Simulation summary

V5Ge3 [I4/mcm] by vdW-DF3-opt2 => volume 14 Å³/atom [experimental value: V5Ge3 (P63/mcm): volume = 14.23 Å³/atom (diffraction)]
TiOCl [Pmmn] by optB88-vdW => isotropic shear modulus 31.3 GPa, isotropic Young's modulus 75.4 GPa, isotropic Poisson's ratio 0.204, elastic constant C11 151 GPa, elastic constant C12 7.0 GPa, elastic constant C13 18.0 GPa
CdCl2-type cobalt(II) chloride [R-3m] by revPBE (remark: it relaxed far from the starting structure) => electronic permittivity 3.75
zircon-type scandium orthophosphate [I41/amd] by HSE06+D3 => highest phonon at Γ with LO-TO splitting 1240 cm⁻¹
3R-CuLaO2 by HSEsol (remark: without LO-TO splitting) => highest zone-center phonon 664 cm-1 [experimental value: highest zone-centre phonon = 652 cm⁻¹ (3-layer polytype, powder, Raman)]
tetragonal terbium orthophosphate [I41/amd] by LAK => volume 12 Å³/atom [experimental value: volume = 12.18 Å³/atom (diffraction)]
orthorhombic CdHgSBr [Cmmm] by vdW-DF-cx => lattice constant a 9.428 Å, lattice constant b 16.452 Å, lattice constant c 5.470 Å
zinc-blende indium(III) arsenide [F-43m] by PBE0 (remark: without LO-TO splitting) => highest zone-center phonon 215 cm-1 [experimental value: highest zone-centre phonon = 215 cm⁻¹ (polycrystal, far-infrared reflectivity)]
T′-neodymium cuprate by optB88-vdW (remark: without LO-TO splitting) => highest zone-center phonon 501 cm-1 [experimental value: highest zone-centre phonon = 511 cm⁻¹ (tetragonal T' structure, single crystal, infrared reflectivity)]
alpha-tin [Fd-3m] by r2SCAN+D4 (remark: without LO-TO splitting) => highest zone-center phonon 191 cm-1 [experimental value: Sn (diamond cubic (alpha-Sn), Fd-3m): highest zone-centre phonon = 198 cm⁻¹ (film, 300 K, Raman spectroscopy)]
chalcopyrite lithium gallium telluride by HSE06 => lattice constant a 6.377 Å, lattice constant c 11.821 Å [experimental value: a = 6.338, c = 11.701 Å (chalcopyrite, 300 K, powder XRD)]
columbite calcium metaniobate by revPBE => static dielectric constant 23 [experimental value: static permittivity = 22.8 (298 K, component 11, at 5-500 kHz)]
galena (PbS) [Fm-3m], on the r2SCAN+rVV10 structure by RPA => bulk modulus 64 GPa [experimental value: bulk modulus = 52.88 GPa (galena, 298 K)]
wurtzite CdSe [P63mc] by r2SCAN0 => lattice constant a 4.326 Å, lattice constant c 7.044 Å [experimental value: a = 6.05 Å]
Pb3O4 [P42/mbc] by rev-vdW-DF2 => theoretical least direct gap 1.21 eV
α-KLuW by rVV10 => longitudinal speed of sound 4.52 km/s, transverse speed of sound 2.27 km/s, Debye temperature 313 K [experimental value: Debye temperature = 303 K (calorimetric, T^3 term of the low-temperature heat capacity)]